| crystal | symmetry | system | expt. | method | remark | volume [Å³ per atom] |
|---|---|---|---|---|---|---|
| ZnCdSn$_{2}$Se$_{4}$ | I-42m, #121 | - | - | vdW-DF2 | - | 35.0 |
| CuCN | P6mm, #183 | +1.2% biaxial strain in the (11-20) plane | - | BLYP | doubtful: it relaxed to a cell whose proportions differ from the given one's by over 8% | 19.8 |
| Sn$_{2}$TiZr$_{2}$Se$_{10}$ | P3m1, #156 | -0.8% uniaxial strain along [1-100] | - | HSE06+D3 | - | 25.4 |
| Ta3Ag | Pm-3n | - | - | r²SCAN | - | 17.7 |
| CsHg2GaTe4 | I222 | - | - | PET-OMat-S (machine-learned potential) | - | 42.3 |
| Al$_{3}$Ga$_{3}$In$_{2}$As$_{8}$ | P3m1, #156 | P3m1 order with 0% unlike pairs | - | PET-MAD-S 1.6+D3(BJ) (machine-learned potential) | - | 23.9 |
| Rh5Cu | P-3m1 | - | - | SevenNet-l3i5 (machine-learned potential) | - | 13.9 |
| PtRh$_{2}$Sc$_{3}$ | P4/mmm, #123 | - | - | HSE | doubtful: the k-mesh, or the interpolation on it, may be too coarse | 16.9 |
| MnPdNi | C2/m | at 2.5 GPa | - | SevenNet-l3i5 (machine-learned potential) | doubtful: it relaxed to a cell whose proportions differ from the given one's by over 8% | 12.8 |
| C$_{6}$N$_{6}$O$_{3}$ | P2$_{1}$, #4 | at 4 GPa | - | rVV10 | - | 10.8 |
| TiMgO$_{3}$ | P4mm, #99 | - | TiMgO3 (R-3): volume 10.26 Å³/atom (diffraction) | vdW-DF2 | - | 13.5 |
| AlBrI$_{2}$ | P-1, #2 | at 8 GPa | - | rev-vdW-DF2 | - | 27.0 |
| SrAg6Sn2 | P4/mmm | - | - | HSE | - | 22.4 |
| PtCo$_{8}$Nb$_{3}$ | P3m1, #156 | - | - | PET-OMat-S (machine-learned potential) | - | 12.6 |
| CoY | P6$_{3}$/mmc, #194 | - | - | r²SCAN | - | 20.8 |
| Bi$_{2}$Te$_{3}$ | R-3m, #166 | at 2 GPa | Bi2Te3 (R-3m) at ambient pressure: volume 33.87 Å³/atom (diffraction) | GGA-PBEsol | - | 31.1 |
| ordered ScGa$_{0.5}$Al$_{1.5}$ | R-3m, #166 | - | - | r²SCAN | - | 17.7 |
| InZr$_{2}$Hf | P4/mmm, #123 | - | - | DFT-LDA | - | 20.5 |
| NbTi$_{3}$C$_{2}$N$_{2}$ | R3m, #160 | -3% uniaxial strain along [11-20] | - | HSE | - | 9.8 |
| LaNiO3 | R-3c | +1.2% uniaxial strain along [1-100] | unstrained LaNiO3 (R-3c): volume 11.25 Å³/atom (diffraction) | r²SCAN+SOC | - | 11.1 |
| wurtzite ZnSe | - | - | volume 22.39 Å³/atom (diffraction) | SOGGA11 | - | 24.1 |
| In$_{6}$N$_{4}$PAs | P3m1, #156 | at 6 GPa | - | GGA-PBEsol | - | 17.7 |
| Ge$_{2}$BiSbS$_{6}$ | Cm, #8 | - | - | PET-MAD-S 1.6 (machine-learned potential) | - | 23.4 |
| Pt2Zn | Fd-3m | - | - | SCAN+rVV10 | - | 16.0 |